Computed values

compound & symmetry & theory & remark & result & measured \\
\hline
C14 Laves phase TiFe$_2$ & - & r2SCAN & - & G 87 GPa; Young's modulus 218 GPa & - \\
C2I5Cl9 & P1 & r2SCAN+D4 & - & average volume per atom 33.4 Å3/atom & - \\
Li$_4$Al$_3$H$_{13}$ & I$\bar{4}$3m, No. 217 & r2SCAN & - & average volume per atom 11.8 Å3/atom & - \\
Li$_2$Ag$_2$SiSe$_4$ & Pban, No. 50 & r2SCAN & - & average volume per atom 26.4 Å3/atom & - \\
CuCoF$_6$ & C2/m, No. 12 & r2SCAN+U & - & ρ$_{calc}$ 4.05 g/cm³; ΔE vs. competing phases 9 meV/atom & - \\
Tl4Ba3O5 & R-3m & r2SCAN+rVV10 & - & calculated bandgap energy 2.07 eV & - \\
VMoReB$_6$ & P3m1, No. 156 & r2SCAN & - & G 260 GPa; Young's modulus 611 GPa & - \\
RbCr(SO$_4$)$_2$ & P$\bar{3}$, No. 147 & r2SCAN+U fit to orders & - & spin-wave bandwidth (total-energy mapping method) 2 meV; Curie-Weiss temperature from energy mapping 8 K & - \\
BaMgZnBi$_2$ & Pnma, No. 62 & r2SCAN+D3 & - & ρ$_{calc}$ 6.88 g/cm³; ΔE vs. competing phases 65 meV/atom & - \\
Ag2SiTe3 & Imm2 & r2SCAN & - & E$_{form}$ -0.08 eV per atom & - \\
EuTcO$_3$ & I4/mcm, No. 140 & r2SCAN & the magnetic order is undecided & maximum on-site magnetic moment 6.62 Bohr magnetons; net magnetization 0.00 T; absolute DOS spin polarization at E$_F$ 0.0 %; energy by which FM order is favored over the best competing order -113 meV per magnetic atom & - \\
Nb2CrAu2 & I4/mmm & r2SCAN & - & magnetization M 0.00 μ_B/atom & - \\
Na2CdO2 & Cc & r2SCAN+U & - & calculated smallest direct gap 1.10 eV & - \\
Sr$_2$CoRuO$_6$ & P1, No. 1 & r2SCAN & - & E$_{form}$ -2.04 eV per atom & - \\
Ba2ScAlTe3Se2 & Cmc21 & r2SCAN+rVV10 & - & E$_{form}$ -1.68 eV per atom & - \\
Cs$_3$Ta(O$_2$)$_4$ & I$\bar{4}$2m, No. 121 & r2SCAN & - & E$_{form}$ -1.57 eV per atom & - \\
Ca$_3$Co$_2$O$_6$ & C2/c, No. 15 & r2SCAN+U & the magnetic order is undecided & magnetization M 0.36 μ_B/atom & Ca3Co2O6 (Ca3Co2O6-type chain structure, R-3c): saturation moment per atom = 0.4364 μB (magnetization) \\
Rb$_2$CdI$_4$ & Fd$\bar{3}$m, No. 227 & r2SCAN+rVV10 & - & ρ$_{calc}$ 3.88 g/cm³; ΔE vs. competing phases 70 meV/atom; atomization energy per atom 2.48 eV per atom & - \\
CeCo5P3 & #123 & r2SCAN & - & maximum on-site magnetic moment 1.37 Bohr magnetons; net magnetization 0.61 T; absolute DOS spin polarization at E$_F$ 35 %; energy by which FM order is favored over the best competing order 10 meV per magnetic atom & - \\
N2TeS2Cl2 & C2/c & r2SCAN+D4 & - & E$_{form}$ 0.00 eV per atom & - \\
MnIr$_2$B$_3$ & P$\bar{6}$2m, No. 189 & r2SCAN & - & magnetization M 0.15 μ_B/atom & - \\
EuMg & Pm-3m & r2SCAN & - & B$_0$ 24 GPa & - \\
CaSO$_4$ & I$\bar{4}$2m, No. 121 & HSE06 & - & calculated bandgap energy 7.78 eV & - \\
KVCl3 & P63/mmc & r2SCAN+rVV10 & - & maximum on-site magnetic moment 2.35 Bohr magnetons; net magnetization 0.00 T; energy by which FM order is favored over the best competing order -178.3 meV per magnetic atom & - \\
SiN & Cmc2$_1$, No. 36 & the RPA on formation and cohesion (on PBEsol's orbitals) & - & compound formation energy from RPA total energies -0.87 eV per atom; cohesive energy E$_{coh}$ from ACFDT-RPA 5.45 eV per atom & - \\
VTeS & P2$_1$/m, No. 11 & r2SCAN & the magnetic order is undecided & maximum on-site magnetic moment 1.37 Bohr magnetons; net magnetization 0.00 T; absolute DOS spin polarization at E$_F$ 0.0 %; energy by which FM order is favored over the best competing order -1 meV per magnetic atom & - \\
ErRuSn & Imm2 & PBE & - & ρ$_{calc}$ 10.29 g/cm³; ΔE vs. competing phases -31 meV/atom; density of states at the Fermi level 0.71 per eV per atom & - \\
Y$_2$Cu$_5$Be$_{12}$ & Cm, No. 8 & PBE & - & E$_{form}$ -0.16 eV per atom & - \\
K$_2$CuP & Cmcm, No. 63 & HSE06 & - & calculated smallest direct gap 2.01 eV & - \\
TiV$_2$Al & P4$_2$/mmc, No. 131 & PBE & - & E$_{form}$ -0.12 eV per atom & - \\
MgMnO$_2$(OH)$_2$ & Fdd2, No. 43 & r2SCAN & - & maximum on-site magnetic moment 2.51 Bohr magnetons; net magnetization 0.00 T; energy by which FM order is favored over the best competing order -32 meV per magnetic atom & - \\
Pr2Mn2O7 & Fd-3m & r2SCAN+U & - & ρ$_{calc}$ 6.24 g/cm³; ΔE vs. competing phases 41 meV/atom & - \\